Computed values

compound & space group & case & functional & remark & result & experimental value \\
\hline
CsCl-type VMn(1 1 0) surface & - & 15.9 Å thick layer & DFT-LDA & doubtful & work function φ 5.03 eV & - \\
ordered Sn0.05Ge0.05Si0.9 & Cm, no. 8 & - & MACE-MPA-0 (machine-learned potential) & - & bulk modulus B 83 GPa & - \\
B1 PbSe & - & - & GFN1-xTB (tight binding) & - & mean atomic volume 26.0 Å^3/atom & volume 28.45 Å³/atom (120 K, diffraction) \\
LiZn(0 0 1) surface & Fd-3m, no. 227 & 8.9 Å thick layer & PET-OMAD-S (machine-learned potential) & - & surface formation energy 0.92 J/m² & - \\
ZrTaC2 & R-3m, no. 166 & neutral Ta vacancy defect (Vac_Ta), 28-atom cell, μ_i = μ_i(pure element) & DFT (PBEsol) & - & E_form 6.89 eV & - \\
Si-III(0 0 1) surface & - & H-terminated 13.3 Å slab & DFT (r2SCAN) & - & electron affinity 4.10 eV & - \\
Sn2GeSeTe2(0 1 0) surface & P21/m, no. 11 & 4.3 Å thick layer & HSE06@PBE & - & calculated smallest valence-to-conduction band gap at the same k-point 1.347 eV & - \\
MnCo2Pd(1 1 0) surface & P4mm, no. 99 & 3.9 Å thick layer & DFT (PBE) & - & mean nearest-neighbour (NN) spacing 2.409 Å; distance between the top and bottom atomic planes of the slab 2.051 Å; minimum interatomic distance 2.253 Å & - \\